Calculated properties

Mg2SSe [R-3m] by MACE-MPA-0 (machine-learned potential) -> formation energy -1.3 eV per atom
CuPt-ordered In0.5Ga0.5Sb [R3m, rhombohedral], biaxial ε∥ = -1.2%, (0001) plane by TPSS -> energy relative to the unstrained cell 2.982 meV/atom, mean in-plane stress, positive in tension -1.139 GPa
rhombohedral Co3PtNi3 [R3m, rhombohedral], -2% uniaxial deformation along [0001] by PET-OMat-S (machine-learned potential) -> volume 12 Å³ per atom
trigonal RuCo2Si6 [P-3m1, trigonal] by DFT (r2SCAN) -> formation energy -0.4 eV per atom
orthorhombic Ca2Rh3Co2B4 [Fmmm, orthorhombic] by DFT-PBE -> formation energy -0.5 eV per atom
tetragonal Th2Ag [I4/mcm, tetragonal] by PET-OMat-S (machine-learned potential) -> shear modulus (Hill average) 17.82 GPa, Young's modulus (Hill average) 49.32 GPa, elastic constant C11 93.11 GPa, elastic constant C12 74.25 GPa, elastic constant C13 49.26 GPa, elastic constant C33 106.6 GPa
trigonal TiO2 [P3_221, trigonal], (0001) plane strained biaxially by +1.6%, remaining dimensions unchanged by rev-vdW-DF2 -> lowest optical phonon at the zone centre (negative if imaginary) 43.13 cm⁻¹
BaIn4Si3 [P4/mmm] by PET-MAD-S 1.6 (machine-learned potential) (remark: doubtful: it relaxed to a cell whose proportions differ from the given one's by over 8%; without LO-TO splitting) -> highest zone-center phonon frequency 293 cm⁻¹
monoclinic ordered Zn0.25Cd0.75S [Cm, monoclinic], +2% uniaxial deformation along [001] by Stillinger-Weber (force field) -> volume 24 Å³ per atom
monoclinic SbFeO2F2 [C2/c, monoclinic], biaxial ε∥ = +1%, (100) plane by DFT-PBEsol (remark: doubtful) -> hole mass (harmonic mean over directions) 1.002 m_e
orthorhombic GaAlNSb [Pmm2, orthorhombic] by TPSS (remark: doubtful: it includes the strain energy of another functional's geometry) -> formation energy -0.2 eV per atom
cubic W3SiC4 [P-43m, cubic] by DFT-PBEsol -> formation energy 0.5 eV per atom
MnS [R-3m] by DFT (r2SCAN) (remark: doubtful: it includes the strain energy of another functional's geometry) -> formation energy -1.1 eV per atom [measured: MnS (Fm-3m): formation enthalpy = -207.1 kJ/mol (298 K, HF solution calorimetry)]
Pb2V2O7 [Imma] by PBE+U -> formation energy -2.0 eV per atom [measured: Pb2V2O7 (P21/c): formation enthalpy = -509.9 kcal/mol (powder, 298.15 K, from the elements, solution calorimetry)]
orthorhombic MgZn2O3 [C222, orthorhombic] by SevenNet-0 (machine-learned potential) -> volume 12 Å³ per atom
monoclinic LiFeBO3 [Cc, monoclinic] by PBE+U -> lattice constant a 5.206 Å, lattice constant b 9.012 Å, lattice constant c 10.37 Å, β of the conventional cell 91.60 °
trigonal InAl2AsSb2 [P3m1, trigonal] by DFT (LDA) -> bulk modulus 56 GPa
CrVO4-III, biaxial ε∥ = +1.6%, (010) plane by DFT-PBEsol (remark: not the ground state) -> hole mass (harmonic mean over directions) 1.782 m_e, largest spin moment on one atom 2.682 μB, energy relative to the unstrained cell 3.583 meV/atom, mean in-plane stress, positive in tension 3.354 GPa [measured: unstrained CrVO4 (Cmcm): ordered moment = 2.1 μB (powder, for Cr, 4.2 K, low-resolution neutron diffraction)]
orthorhombic Pb2Hf2N3F3 [Pmmm, orthorhombic] by DFT-PBE -> lattice constant a 4.111 Å, lattice constant b 4.244 Å, lattice constant c 8.714 Å, density 9.506 g/cm³, mean distance to the nearest neighbour 2.272 Å, shortest distance from Hf to its first shell of neighbours 2.037 Å
trigonal ordered CuGa0.5Al0.5O2 [P-3m1, trigonal], -0.5% uniaxial deformation along [11-20] by DFT-PBEsol -> lattice constant a 2.911 Å, lattice constant c 11.38 Å, density 5.743 g/cm³, mean distance to the nearest neighbour 1.874 Å, shortest distance from O to its first shell of neighbours 1.848 Å, longest distance from O to its first shell of neighbours 1.976 Å
orthorhombic NbGe2 [Pnma, orthorhombic] by DFT-PBE -> volume 17 Å³ per atom
cubic ordered AlAs0.25P0.75 [P-43m, cubic], biaxial ε∥ = -0.75%, (111) plane by DFT-PBEsol -> volume 21 Å³ per atom
cubic Mn3Ge [Pm-3n, cubic], +1% uniaxial deformation along [001] by SevenNet-l3i5 (machine-learned potential) -> energy relative to the unstrained cell 0.340 meV/atom, uniaxial stress, positive in tension 0.853 GPa
WVO4 [Cmmm] by hybrid DFT (HSE06) -> largest spin moment on one atom 1.851 μB
α-TiO [C2/m], -1% biaxial strain in the (001) plane by GFN1-xTB (tight binding) (remark: doubtful: it relaxed to a cell whose proportions differ from the given one's by over 8%) -> volume 11 Å³ per atom [measured: unstrained TiO (C2/m): volume = 10.80 Å³/atom (diffraction)]
tetragonal ordered Sn0.5Ge0.5O2 [P-42_1m, tetragonal] by DFT-PBE -> formation energy -1.6 eV per atom
ordered Sb2Se1.5Te1.25S0.25, sheet, both in-plane lattice constants changed by +1% by PET-MAD-S 1.6 (machine-learned potential) -> energy relative to the unstrained cell 0.685 meV/atom, mean in-plane stress, positive in tension 0.462 N/m
cubic SrTiO3 [Pm-3m, cubic], biaxial ε∥ = +3%, (001) plane by DFT (r2SCAN) -> energy relative to the unstrained cell 23.71 meV/atom, mean in-plane stress, positive in tension 10.26 GPa
orthorhombic BeS2 [Cccm, orthorhombic], (001) plane strained biaxially by +4.5%, remaining dimensions unchanged by DFT-PBEsol (remark: doubtful) -> mean electronic relative permittivity 8.298, long-wavelength refractive index (mean over directions) 2.881
Mg2H2O3, sheet, +0.75% biaxial strain in its plane by DFT-PBEsol -> lowest optical phonon at the zone centre (negative if imaginary) 134.6 cm⁻¹
α-quartz SiO2, biaxial ε∥ = +0.75%, (0001) plane by HSE06@PBE -> calculated band gap 7.6 eV [measured: unstrained SiO2 (quartz, P3121): band gap = 9.0 eV (approximate)]
HfVO4 [P-421m] by DFT (r2SCAN) -> density of states within about 0.4 eV of the Fermi level 0.346 states/eV per atom, spin polarisation near the Fermi level 99.99 %, largest spin moment on one atom 1.082 μB